Computed values

CsRbLa$_2$O$_4$ [P$\bar{6}$m2, no. 187] (+3% isotropic strain within the (0001) plane) was studied in TM, where its V/N equals 21 A^3/atom.

NbAsS [Immm, no. 71] (uniaxially strained by -1.5% along [001]) was studied in SevenNet-0 (machine-learned potential) (remark: without LO-TO splitting), where its highest optical phonon frequency at Γ equals 300 cm^-1.

Cs$_2$SnI$_3$Br [I4mm, no. 107] was studied in AM05, where its computed bandgap equals 1.0 eV.

manganese gallium oxide [I$\bar{4}$, no. 82] was studied in DFT (LDA), where its V/N equals 13 A^3/atom.

10H-SiC [P3m1] was studied in OFR2, where its V/N equals 10 A^3/atom. When it is measured, the volume is 10.34 Å³/atom (diffraction).

La$_3$Pt$_6$CuAu$_2$ [C2/m, no. 12] was studied in PET-OMat-S (machine-learned potential), where its E$_{form}$ equals -0.7 eV per atom.

Ti$_2$VMoN$_2$ [Imm2, no. 44] (uniaxial ε_[001] = -3%, ε$_⊥$ = 0) was studied in DFT-PBEsol (remark: without LO-TO splitting), where its highest optical phonon frequency at Γ equals 695 cm^-1.

MgInGa4S8 [F-43m] was studied in DFT-r2SCAN (remark: without LO-TO splitting), where its highest optical phonon frequency at Γ equals 380 cm^-1.

ordered In$_{0.75}$Al$_{0.25}$As [P3m1, no. 156] was studied in SCAN0, where its V/N equals 26 A^3/atom.

Ca3VO4 [P2/c] was studied in DFT-PBEsol, where its reciprocal of the direction-averaged inverse hole effective mass equals 3.082 m_0, its shear modulus (VRH average) equals 86.19 GPa, its E$_{VRH}$ equals 212.5 GPa, its highest spin moment of any atom equals 2.114 μ_B and its ν$_{VRH}$ equals 0.233.

Within MS-B86bl, MnFe$_7$N$_2$ [I4/mmm, no. 139] (remark: doubtful: the cell and its end members may not have kept one structure) is found to have an alloy formation enthalpy from the Pm$\bar{3}$m parent compounds Mn$_4$N and Fe$_4$N of -12.14 meV per atom.

Within rSCAN, SrAg2Se2 [P-3m1] (remark: doubtful: it includes the strain energy of another functional's geometry) is found to have an E$_{form}$ of -1.0 eV per atom.

3R-tungsten(IV) sulfide [R3m, no. 160] (uniaxially strained by +2.4% along [1$\bar{1}$00]) was studied in r²SCAN+D3(BJ), where its avg. transverse strain ε$_T$ equals -0.502 %.

Within DSH, monoclinic diarsenic triselenide [P2$_1$/c, no. 14] (uniaxially strained by -2% along [001]) is found to have a computed lowest direct bandgap of 2.449 eV. In the lab, unstrained As2Se3 (phase not stated) shows a smallest direct gap of 2.0 eV (single crystal, 300 K, optical absorption).

LiGeNO [R3m, no. 160] was studied in r²SCANh, where its computed bandgap equals 3.8 eV.

Within DFT-HSE06, CaSc$_2$TiO$_6$ [R$\bar{3}$, no. 148] (lattice parameters set to CaSc$_2$HfO$_6$ values) is found to have a computed lowest direct bandgap of 5.160 eV.